{"compound": "trigonal BiB2O4F", "space_group": "P3_2, no. 145", "system": "zinc incorporated on the boron sublattice (next to 1 F and 3 O), 1 out of 6", "method": "r2SCAN+D3(BJ)", "ΔE_sub [eV]": 5.13}
{"compound": "LiO", "space_group": "Pnma", "system": "(110) surface, 7.9 Å film", "method": "MACE-MPA-0 (machine-learned potential)", "E_surf [J/m^2]": 0.80}
{"compound": "Ag2GeS3", "space_group": "Cmc2_1", "method": "PET-OMAD-S (machine-learned potential)", "volume per atom [A^3/atom]": 21.6, "measured": "volume 22.06 Å³/atom (diffraction)"}
{"compound": "magnesium cadmium sulfide (MgCd5S6)", "space_group": "P3m1", "system": "v_Cd^× (site 3 of 5), 48-site supercell", "method": "DD-r2SCANH", "calculated largest eigenvalue gap in the neighborhood of the Fermi level [eV]": 2.040, "calculated HOMO-LUMO energy gap ΔE_HL [eV]": 0.437, "M_tot per cell [μ_B]": 2, "largest on-site spin moment [μ_B]": 0.419}
{"compound": "LaMn2BSi2", "space_group": "P4/mmm", "system": "Ga substituting for B, 1 in 4", "method": "SevenNet-l3i5 (machine-learned potential)", "ΔE_sub [eV]": 1.53}
{"compound": "thallium aluminum molybdate", "space_group": "P-3m1", "system": "v_O^× (1-fold site), 36-site supercell", "method": "GW (G0W0 from r2SCAN)", "calculated HOMO-LUMO energy gap ΔE_HL [eV]": 3.626}
{"compound": "β-RbCrCl3", "space_group": "C2/m", "system": "(110) surface, 12.0 Å film", "method": "DFT-PBEsol", "remark": "not the ground state; doubtful: the cells may differ in a second way, such as a distortion that only some of them made, so their differences needn't come from the stated change", "calculated band-gap energy [eV]": 0.40}
{"compound": "In4GaP2Sb3", "space_group": "P1", "system": "Zn substituting for In (site 1 of 4), 1 in 16", "method": "PET-OMat-S (machine-learned potential)", "ΔE_sub [eV]": 0.18}
{"compound": "Cd3Zn5Hg2S2Te8", "space_group": "P1", "method": "DFT-r2SCAN", "formation energy from the elements [eV per atom]": -0.53}
{"compound": "titanium germanide (Ti3Ge)", "space_group": "Cmcm", "system": "(001) surface, film 9.1 angstroms in thickness", "method": "DFT (LDA)", "E_surf [J/m^2]": 2.15}
{"compound": "vanadium(II) selenide", "space_group": "Cmcm", "system": "Mg_V, 1-in-16 replacement", "method": "DFT-HSE06", "ΔE_sub [eV]": 0.19}
{"compound": "gallium bismuth sulfide (GaBiS2)", "space_group": "R-3m", "method": "DFT-r2SCAN", "lattice parameter along the a axis [Å]": 4.073, "c [Å]": 19.86, "mass density [g/cm^3]": 5.984, "mean nearest-neighbour distance [Å]": 2.866, "mean Bi–neighbor distance (6 nearest neighbors) [Å]": 2.856}
{"compound": "RbMnAs", "space_group": "P4/nmm", "method": "DFT-PBEsol", "lattice parameter along the a axis [Å]": 4.059, "c [Å]": 11.33, "measured": "a = 4.4, c = 8.064 Å (diffraction)"}
{"compound": "germanium monotelluride", "space_group": "P4/m", "system": "(100) surface, film 11.1 angstroms in thickness", "method": "DFT (LDA)", "electron affinity (EA) [eV]": 4.40, "measured": "GeTe (R3m): electron affinity 4.2 eV (2e+20 carriers per cm³, from Al-Al2O3-GeTe junction, tunnelling)"}
{"compound": "MoRu3Si2", "space_group": "P4/mmm", "method": "DFT (LDA)", "remark": "doubtful: it includes the strain energy of another functional's geometry", "formation energy from the elements [eV per atom]": -0.48}
{"compound": "GeSiC", "space_group": "I-4m2", "system": "P_Si, 1-in-10 replacement", "method": "DFT-PBEsol", "ΔE_sub [eV]": 0.93}